We ran r2SCAN on a Se atom occupying a Te lattice site (Se_{Te}) in tetragonal La5InTe4 in I4/m (1 in 16) and found that its substitution energy is -0.63 eV.
When tetragonal KTlCl4 in I4_1/a is calculated with PBEsol, the volume is 30.1 Å³/atom. Measurements on it find a volume of 30.33 Å³/atom (diffraction).
When monoclinic Cd3Zn3S2TeSe3 in Pm is calculated with r2SCAN, the formation energy is -0.76 eV/atom.
When BaSrSbI in R3m is calculated with LDA (remark: without LO-TO splitting), the highest zone-center phonon is 134 cm-1.